Simulation summary

| compound | space group | experiment | method | result |
|---|---|---|---|---|
| AgYTe2 | P-421m | - | r2SCAN | high-frequency dielectric constant 9.58; lowest optical phonon frequency at Γ 40 cm-1; highest phonon frequency 191 cm-1 |
| KGe5P7 | Pmc21 | - | r2SCAN | high-frequency dielectric constant 6.90 |
| K2Li2Be3F10 | Fdd2 | - | r2SCAN | high-frequency dielectric constant 1.79 |
| sodium yttrium sulfide | R-3m | - | r2SCAN | high-frequency dielectric constant 4.74; lowest optical phonon frequency 128 cm-1; highest zone-centre phonon wavenumber with the longitudinal-optical (LO) correction 333 cm-1; Na vibrational wavenumber (in phase with its own images) 154 cm-1 |
| Na2LiSbS4 | I-42m | - | r2SCAN | high-frequency dielectric constant 4.62; lowest optical phonon frequency 45 cm-1; highest zone-centre phonon wavenumber with the longitudinal-optical (LO) correction 409 cm-1; Na vibrational wavenumber (in phase with its own images) 116 cm-1 |
| SrBiAlO4 | Cm | - | r2SCAN | high-frequency dielectric constant 4.79; lowest optical phonon frequency at Γ 76 cm-1; highest zone-centre phonon wavenumber with the longitudinal-optical (LO) correction 700 cm-1; mean wavenumber of the polar vibrational modes 110 cm-1 |
| potassium stannate | Pnma | - | r2SCAN | high-frequency dielectric constant 2.94; lowest optical phonon frequency at Γ 57 cm-1; highest zone-centre phonon wavenumber with the longitudinal-optical (LO) correction 712 cm-1 |
| potassium metaborate | R-3m | - | HSE06 | high-frequency dielectric constant 1.91; lowest optical phonon frequency at Γ 121 cm-1; highest zone-centre phonon wavenumber with the longitudinal-optical (LO) correction 2098 cm-1 |
| Na2ThF6 | P321 | - | r2SCAN | high-frequency dielectric constant 2.29; lowest optical phonon frequency 53 cm-1; highest zone-centre phonon wavenumber with the longitudinal-optical (LO) correction 475 cm-1; Na vibrational wavenumber (in phase with its own images) 190 cm-1 |
| BaBe2(PO4)2 | C2/c | - | r2SCAN | high-frequency dielectric constant 2.63; lowest optical phonon frequency at Γ 72 cm-1; highest zone-centre phonon wavenumber with the longitudinal-optical (LO) correction 1231 cm-1 |
| K2HgF4 | I4/mmm | - | r2SCAN | high-frequency dielectric constant 2.31 |
| Th3Si(P2O7)4 | P1 | - | r2SCAN | high-frequency dielectric constant 2.69; lowest optical phonon frequency at Γ 37 cm-1; highest zone-centre phonon wavenumber with the longitudinal-optical (LO) correction 1293 cm-1 |
| KNaNb2O6 | R3 | KNaNb2O6 (alloy, Amm2): electronic permittivity = 4.8 (99% dense, 295 K, oscillator fit to infrared reflectivity and THz spectra) | r2SCAN | high-frequency dielectric constant 4.91 |
| Pb2Cu2Te3 | Pnma | - | r2SCAN | high-frequency dielectric constant 17.73 |
| α-lithium iodate | - | electronic permittivity = 3.61 (in the basal plane, measured optical dielectric tensor) | r2SCAN | high-frequency dielectric constant 3.43; lowest optical phonon frequency at Γ 96 cm-1; highest zone-centre phonon wavenumber with the longitudinal-optical (LO) correction 840 cm-1; mean wavenumber of the polar vibrational modes 314 cm-1; lattice contribution to the static permittivity 4.2 |
| Rb2W4O13 | Pbcm | - | r2SCAN | high-frequency dielectric constant 4.44; lowest optical phonon frequency at Γ -91 cm-1; highest zone-centre phonon wavenumber with the longitudinal-optical (LO) correction 971 cm-1 |
| NaMgP | P4/nmm | - | r2SCAN | high-frequency dielectric constant 5.92; lowest optical phonon frequency at Γ 84 cm-1; highest zone-centre phonon wavenumber with the longitudinal-optical (LO) correction 386 cm-1; 1/ε∞ − 1/ε_0 0.1062 |
| Mg5ScAl7Si5N18 | P1 | - | r2SCAN | high-frequency dielectric constant 4.29; lowest optical phonon frequency at Γ 125 cm-1; highest zone-centre phonon wavenumber with the longitudinal-optical (LO) correction 1019 cm-1; mean wavenumber of the polar vibrational modes 481 cm-1 |
| K2SrBe2H8 | R-3m | - | r2SCAN | high-frequency dielectric constant 3.08 |
| LiHgB3O6 | C2/m | - | HSE06 | high-frequency dielectric constant 2.32; lowest optical phonon frequency at Γ 27 cm-1; highest zone-centre phonon wavenumber with the longitudinal-optical (LO) correction 1561 cm-1 |
| Cs2K8U5O20 | C2/m | - | r2SCAN | high-frequency dielectric constant 3.66 |
| calcium azide | Fddd | - | r2SCAN | high-frequency dielectric constant 3.05 |
| tellurium dioxide | P-421m | TeO2 (alpha, tetragonal paratellurite, P41212): electronic permittivity = 5.38 (single crystal, along c, 300 K, FT-IR reflectance) | r2SCAN | high-frequency dielectric constant 4.01; lowest optical phonon frequency at Γ 98 cm-1; highest zone-centre phonon wavenumber with the longitudinal-optical (LO) correction 811 cm-1 |
| Be(N3)Br | C2/m | - | r2SCAN | high-frequency dielectric constant 2.90 |
| RbInO2 | R-3m | - | HSE06 | high-frequency dielectric constant 3.60; lowest optical phonon frequency at Γ 77 cm-1; highest zone-centre phonon wavenumber with the longitudinal-optical (LO) correction 513 cm-1 |
| alane | Pm-3m | - | r2SCAN | high-frequency dielectric constant 3.57; lowest optical phonon frequency at Γ 575 cm-1; highest zone-centre phonon wavenumber with the longitudinal-optical (LO) correction 2124 cm-1 |
| Sr2ScAsS2 | I4/mmm | - | r2SCAN | high-frequency dielectric constant 9.57; lowest optical phonon frequency 70 cm-1; highest zone-centre phonon wavenumber with the longitudinal-optical (LO) correction 285 cm-1; maximum refractive index n over all polarization directions 3.35; largest principal Born effective charge of Sc 5.27 e |
| rubidium hexafluorobromate(V) | R-3m | - | r2SCAN | high-frequency dielectric constant 2.34; lowest optical phonon frequency at Γ -22 cm-1; highest zone-centre phonon wavenumber with the longitudinal-optical (LO) correction 592 cm-1 |
| LiBF4 | P3121 | - | r2SCAN | high-frequency dielectric constant 1.68; lowest optical phonon frequency 32 cm-1; highest zone-centre phonon wavenumber with the longitudinal-optical (LO) correction 1161 cm-1; 1/ε∞ − 1/ε_0 0.320 |
| ordered Na0.5Li0.5Br | Pmc21 | - | r2SCAN | high-frequency dielectric constant 2.43; lowest optical phonon frequency at Γ 30 cm-1; highest zone-centre phonon wavenumber with the longitudinal-optical (LO) correction 359 cm-1; mean wavenumber of the polar vibrational modes 168 cm-1 |
| LiSbS2 | C2/c | - | r2SCAN | high-frequency dielectric constant 9.33; lowest optical phonon frequency at Γ 56 cm-1; highest zone-centre phonon wavenumber with the longitudinal-optical (LO) correction 336 cm-1; mean wavenumber of the polar vibrational modes 65 cm-1 |
| Ca2ReO5(CN) | P1 | - | r2SCAN | high-frequency dielectric constant 2.96 |